DFT results

gallium(II) selenide, nanosheet, under +2% of biaxial strain in its plane / HSE06 / calculated widest gap in the density of states around EF 2.558 eV / calculated energy gap between occupied and unoccupied states 2.558 eV
PbO-type iron monotelluride, nanosheet, 2 layers / rev-vdW-DF2 / workfunction 4.55 eV; vs experiment: FeTe (P4/nmm): work function 4.43 eV (film, 10 layers, (001) face, UPS)